First-principles data

Calculations on HLuO2 (Pa-3) with DFT (PBEsol) yield a Poisson's ratio (Voigt–Reuss–Hill average) of 0.298, a longitudinal acoustic velocity (polycrystalline average) of 5.552 km/s, a speed of sound (shear waves, polycrystal) of 2.978 km/s and a θ$_{D}$ from the mean sound velocity of 459.8 K.
With MACE-MPA-0 (machine-learned potential), we obtain for rhombohedral In$_{2}$Al$_{3}$P$_{4}$As (R3m) a cell volume per atom of 23.4 Å³/atom.
With DFT (PBEsol), we obtain for Ruddlesden–Popper Li$_{2}$La$_{2}$Ti$_{3}$O$_{10}$ (under biaxial strain of -1% in the (110) plane) a unit cell dimension a of 3.829 Å, a unit-cell parameter c of 25.99 Å, a mass per unit volume of 5.188 g/cm3, a mean nearest-neighbour (NN) spacing of 1.970 Å, a shortest Ti–neighbor distance in the first coordination shell of 1.767 Å and a longest center-to-vertex distance in the Ti coordination polyhedron of 1.955 Å. Experimentally, unstrained Li2La2Ti3O10 (I4/mmm) has a = 3.83, c = 26.56 Å (powder X-ray diffraction).
Calculations on A-type Lu$_{2}$O$_{3}$ (under biaxial strain of -1.5% in the (0001) plane) with DFT (PBEsol) (remark: without LO-TO splitting) yield a highest phonon wavenumber at q = 0 (without LO–TO splitting) of 553 cm^-1. Experimentally, unstrained Lu2O3 (Ia-3) has a highest zone-centre phonon of 612 cm⁻¹ (Raman).
Calculations on Cd3SSe2 (R3) (+1% biaxial strain in the (0001) plane) with r2SCAN meta-GGA yield a cell volume per atom of 28.0 Å³/atom.
Calculations on rhombohedral Cd$_{2}$SiGeO$_{6}$ (R$\bar{3}$) with PBE+rVV10L (remark: doubtful: it includes the strain energy of another functional's geometry) yield a ΔH$_{f}$ of -1.67 eV per atom.
With revTPSS, we obtain for tetragonal NaBr$_{2}$F (P4/mmm) a cell volume per atom of 24.3 Å³/atom.
With DFT (PBE), we obtain for tetragonal AgBiGe$_{2}$P$_{4}$ (I$\bar{4}$) a mean density of states in a window of roughly ±0.2 eV centred on E$_{F}$ of 0.146 states/eV per atom.
With r2SCAN meta-GGA, we obtain for NiAs-type MnSe (P63/mmc) (+3% biaxial strain in the (0001) plane, other dimensions held) a highest spin moment of any atom of 4.342 μ_B.
With PET-MAD-S 1.6 (machine-learned potential), we obtain for tetragonal ordered Mg$_{0.5}$Zn$_{0.5}$Te (P$\bar{4}$m2) a minimum optical phonon frequency ω$_{min}$ at the Γ point (imaginary modes negative) of 59.30 cm^-1.
With DFT (PBE), we obtain for Mg3SSeTe (P3m1, trigonal) (at 0.5 GPa) a calculated band gap of 1.44 eV.
With rev-vdW-DF2, we obtain for FePd (Pm-3m) (remark: not the ground state) a net magnetic moment μ of 1.69 μ_B/atom. Measurements on FePd (disordered fcc, Fm-3m) find a saturation moment per atom of 1.5 μB (298 K, atomically disordered).